Simulation summary

Ag3AsO4 (P-43n), Ta_As defect, 25% Ta substitution | LDA | electronic density of states near the Fermi level (within about 0.4 eV): 0.312 states/eV per atom
Na2Cu2ZrS4 (C2/m), (001) surface, 19.5 Å film | HSE06 | computed lowest direct bandgap: 0.956 eV
GaIrZr4 (I422), (100) facet, film thickness 6.6 Å | r2SCAN+SOC | electronic density of states near the Fermi level (within about 0.2 eV): 0.877 states/eV per atom
CuAgCo2 (I4/mmm), Pd_Cu defect, 1 of 9 replaced | BEEF-vdW | electronic density of states near the Fermi level (within about 0.4 eV): 1.085 states/eV per atom | spin polarization around the Fermi energy: -74.28 % | M_tot per cell: 30.69 μB | maximum spin magnetic moment on a single atom: 1.737 μB
MnRb2F5 (P4/mmm) | rMS-RPBEl | maximum spin magnetic moment on a single atom: 3.650 μB [observed: ordered moment = 3.3 μB (for Mn, give or take 0.1, by neutron diffraction, on a powder)]
HgNaCsTe2 (I-4m2), (100) facet, film thickness 7.1 Å | r2SCAN | EA: 3.44 eV
Sc2InN3 (Pmmm) | HSE06 | computed largest gap near EF: 1.756 eV | computed gap between the highest occupied and lowest unoccupied levels: 1.756 eV
GaZnNi4Hf2, (10-10)-oriented film, ~10 Å thick | PBEsol | vacuum work function: 3.92 eV
WPd4Au (Pmmm), (110) surface, 4.5 Å film | r2SCAN+D3(BJ)-ATM+SOC (remark: doubtful: it includes the strain energy of another functional's geometry) | surface energy σ: 1.80 J m⁻²
In2Al3P2As3 (C2), (100) surface, 13.6 Å film | HISS (remark: doubtful: it includes the strain energy of another functional's geometry) | surface energy σ: 1.20 J m⁻²
Zr4Ru (I4/m) | r2SCAN | lattice parameter along the a axis: 7.910 angstrom | lattice parameter c: 3.312 angstrom
SnTa, (001)-oriented film, thickness ≈ 11 Å, Pb substituted for the outermost Sn | LDA | vacuum work function: 4.36 eV